| Compound | Symmetry | Case | Theory | Remark | Result | measured |
|---|---|---|---|---|---|---|
| Pb8SSe4Te3 | No. 6 | - | SCAN | doubtful: it includes the strain energy of another functional's geometry | energy of formation -0.48 eV/atom | - |
| W2MoGeSi5 | No. 8 | [001] axis strained uniaxially by -3% | PBE | - | volume 13.7 Å³/atom | - |
| CsCl-type CsBr | - | pressurized to 1 GPa | PBEsol+D3 | - | calculated smallest direct gap 4.921 eV | CsBr (Pm-3m) at ambient pressure: band gap 7.3 eV |
| rock-salt GeTe | - | -3% (001) biaxial strain | r2SCAN | - | density of states within about 0.4 eV of the Fermi level 0.170 states/eV per atom | - |
| AuNi2 | No. 139 | spin polarization neglected | PBEsol | - | volume 12.6 Å³/atom | - |
| ordered Ta1.5Nb1.5Si2 | No. 38 | +0.8% (001) biaxial strain | r2SCAN | - | density of states within about 0.2 eV of the Fermi level 0.579 states/eV per atom; energy relative to the unstrained cell 2.378 meV/atom; mean in-plane stress, positive in tension 3.065 GPa | - |
| Cr2HfTiN4 | No. 10 | - | PBE | - | density of states within about 0.2 eV of the Fermi level 0.257 states/eV per atom; spin polarisation near the Fermi level -70.28 %; largest spin moment on one atom 2.331 μB | - |
| CrF3 | R-3c | no spin | PBEsol | - | energy relative to the ferromagnetic start 1492 meV per Cr atom | - |